First-principles data

monoclinic Mg2AsPO7 in Cm | r2SCAN | ∂E_g/∂p: 69.5 meV/GPa | computed dE_g/d ln V: -7.30 eV | computed slope of the minimum direct gap vs. ln(V/V_0): -4.67 eV | K: 105 GPa
orthorhombic Fe2ScO2(BO3) in Pbam | r²SCAN+U | ∂E_g/∂p: -16.1 meV/GPa | computed dE_g/d ln V: 2.57 eV | computed slope of the minimum direct gap vs. ln(V/V_0): 2.57 eV | fractional change in magnetic moment per fractional change in volume: 0.04 | K: 160 GPa
monoclinic Ca4ZnFe3Si8O24 in P2 | r²SCAN+U | ∂E_g/∂p: 11.4 meV/GPa | computed dE_g/d ln V: -1.28 eV | fractional change in magnetic moment per fractional change in volume: 0.01 | K: 112 GPa
triclinic C13H16N4O3 in P-1 | r²SCAN+rVV10 | ∂E_g/∂p: -57.4 meV/GPa | computed dE_g/d ln V: 0.85 eV | computed slope of the minimum direct gap vs. ln(V/V_0): 0.56 eV | K: 14.9 GPa
tetragonal Ba3SrF8 in I4/mmm | r2SCAN | ∂E_g/∂p: 55.5 meV/GPa | computed dE_g/d ln V: -3.55 eV | computed slope of the minimum direct gap vs. ln(V/V_0): -4.31 eV | K: 63.9 GPa
Fe3V2P6O24Te in P1 | r²SCAN+U | ∂E_g/∂p: 1.4 meV/GPa | computed dE_g/d ln V: -0.16 eV | computed slope of the minimum direct gap vs. ln(V/V_0): -0.17 eV | fractional change in magnetic moment per fractional change in volume: 0.14 | K: 116 GPa
CuMnGaSe3 in Cm | r2SCAN | ∂E_g/∂p: 64.1 meV/GPa | computed dE_g/d ln V: -4.00 eV | computed slope of the minimum direct gap vs. ln(V/V_0): -4.00 eV | fractional change in magnetic moment per fractional change in volume: 0.16 | K: 62.4 GPa
orthorhombic K2CdAu4S4 in Ibam | r2SCAN | ∂E_g/∂p: -102 meV/GPa | computed dE_g/d ln V: 3.21 eV | computed slope of the minimum direct gap vs. ln(V/V_0): 1.79 eV | K: 31.3 GPa
monoclinic PtGeSe4 in C2/m | r²SCAN+rVV10 | ∂E_g/∂p: -150 meV/GPa | computed dE_g/d ln V: 5.05 eV | computed slope of the minimum direct gap vs. ln(V/V_0): 3.56 eV | K: 33.8 GPa
monoclinic Rb3VO3S in P21/m | r2SCAN | ∂E_g/∂p: 28.3 meV/GPa | computed dE_g/d ln V: -0.67 eV | computed slope of the minimum direct gap vs. ln(V/V_0): -0.55 eV | K: 23.5 GPa
orthorhombic GaAlCl4 in Pnna | r²SCAN+rVV10 | ∂E_g/∂p: -132 meV/GPa | computed dE_g/d ln V: 2.08 eV | K: 15.8 GPa
triclinic Ni3OF5 in P1 | r²SCAN+U | ∂E_g/∂p: -31.0 meV/GPa | computed dE_g/d ln V: 3.74 eV | computed slope of the minimum direct gap vs. ln(V/V_0): 3.74 eV | fractional change in magnetic moment per fractional change in volume: 0.04 | K: 121 GPa
orthorhombic CaMgGeO4 in Pnma | r2SCAN | ∂E_g/∂p: 33.1 meV/GPa | computed dE_g/d ln V: -3.43 eV | computed slope of the minimum direct gap vs. ln(V/V_0): -3.18 eV | K: 104 GPa
monoclinic RbTlSiS3 in C2/m | r²SCAN+rVV10 | ∂E_g/∂p: -129 meV/GPa | computed dE_g/d ln V: 2.60 eV | computed slope of the minimum direct gap vs. ln(V/V_0): 2.76 eV | K: 20.1 GPa
orthorhombic CsNdNb2O7 in Pmc21 | r2SCAN (remark: 4f levels left out) | ∂E_g/∂p: 22.6 meV/GPa | computed dE_g/d ln V: -1.62 eV | computed slope of the minimum direct gap vs. ln(V/V_0): -2.27 eV | K: 71.4 GPa
tetragonal Y2GeWO8 in I-4 | r2SCAN | ∂E_g/∂p: 11.6 meV/GPa | computed dE_g/d ln V: -1.79 eV | computed slope of the minimum direct gap vs. ln(V/V_0): -2.56 eV | K: 154 GPa
LaCu3S3 in R-3 | r2SCAN | ∂E_g/∂p: -9.7 meV/GPa | computed dE_g/d ln V: 0.76 eV | computed slope of the minimum direct gap vs. ln(V/V_0): -1.22 eV | K: 78.7 GPa
alpha-CsReO4 in I41/amd | r2SCAN | ∂E_g/∂p: -18.5 meV/GPa | computed dE_g/d ln V: 0.34 eV | computed slope of the minimum direct gap vs. ln(V/V_0): 0.34 eV | K: 18.3 GPa
tetragonal Na5ErMo4O16 in I41/a | r2SCAN (remark: 4f levels left out) | ∂E_g/∂p: -0.4 meV/GPa | computed dE_g/d ln V: 0.02 eV | computed slope of the minimum direct gap vs. ln(V/V_0): 0.02 eV | K: 57.5 GPa
BaYAuSe3 in Cmcm | r²SCAN+rVV10 | ∂E_g/∂p: -22.0 meV/GPa | computed dE_g/d ln V: 1.17 eV | computed slope of the minimum direct gap vs. ln(V/V_0): 0.49 eV | K: 53.3 GPa
InSCl in P21/c | r²SCAN+rVV10 | ∂E_g/∂p: -10.4 meV/GPa | computed dE_g/d ln V: 0.23 eV | computed slope of the minimum direct gap vs. ln(V/V_0): 0.23 eV | K: 21.9 GPa
monoclinic Li3Ba2TaN4 in C2/c | r2SCAN | ∂E_g/∂p: 33.3 meV/GPa | computed dE_g/d ln V: -2.28 eV | computed slope of the minimum direct gap vs. ln(V/V_0): -2.82 eV | K: 68.3 GPa
monoclinic MgZn3W4O16 in P2 | r2SCAN | ∂E_g/∂p: 4.3 meV/GPa | computed dE_g/d ln V: -0.66 eV | K: 156 GPa
rocksalt MgSe | r2SCAN | ∂E_g/∂p: 26.4 meV/GPa | computed dE_g/d ln V: -1.75 eV | computed slope of the minimum direct gap vs. ln(V/V_0): -7.14 eV | K: 66.2 GPa; vs experiment: bulk modulus 62.8 GPa (powder, energy-dispersive X-ray diffraction under pressure)
Lu2Mo3O12 in P-421m | r2SCAN | ∂E_g/∂p: 2.9 meV/GPa | computed dE_g/d ln V: -0.21 eV | computed slope of the minimum direct gap vs. ln(V/V_0): -0.36 eV | K: 71.7 GPa
monoclinic Sr2N2S in C2/c | r2SCAN | ∂E_g/∂p: -4.0 meV/GPa | computed dE_g/d ln V: 0.22 eV | computed slope of the minimum direct gap vs. ln(V/V_0): 0.26 eV | fractional change in magnetic moment per fractional change in volume: 0.33 | K: 54.6 GPa
hexagonal Sr3Ca3As4P2 in P-62m | r²SCAN+rVV10 | ∂E_g/∂p: 4.1 meV/GPa | computed dE_g/d ln V: -0.20 eV | computed slope of the minimum direct gap vs. ln(V/V_0): -0.84 eV | K: 49.8 GPa
triclinic Cu2Zn3(AsO4)4 in P1 | r2SCAN | ∂E_g/∂p: 9.0 meV/GPa | computed dE_g/d ln V: -0.39 eV | computed slope of the minimum direct gap vs. ln(V/V_0): -0.32 eV | K: 43.7 GPa
orthorhombic AlSbO4 in Cmmm | r2SCAN | ∂E_g/∂p: 43.9 meV/GPa | computed dE_g/d ln V: -9.68 eV | computed slope of the minimum direct gap vs. ln(V/V_0): -9.68 eV | K: 220 GPa
CuSO4·3H2O in Cc | r2SCAN | ∂E_g/∂p: -6.7 meV/GPa | computed dE_g/d ln V: 0.29 eV | computed slope of the minimum direct gap vs. ln(V/V_0): 0.26 eV | fractional change in magnetic moment per fractional change in volume: 0.02 | K: 43.0 GPa
orthorhombic Mg2GeO4 in Imma | r2SCAN | ∂E_g/∂p: 42.1 meV/GPa | computed dE_g/d ln V: -6.88 eV | computed slope of the minimum direct gap vs. ln(V/V_0): -7.09 eV | K: 163 GPa; vs experiment: Mg2GeO4 (phase not stated): bulk modulus 179 GPa
CrTi2O5 in P-1 | r²SCAN+U | ∂E_g/∂p: -12.5 meV/GPa | computed dE_g/d ln V: 2.54 eV | computed slope of the minimum direct gap vs. ln(V/V_0): 2.38 eV | fractional change in magnetic moment per fractional change in volume: 0.28 | K: 203 GPa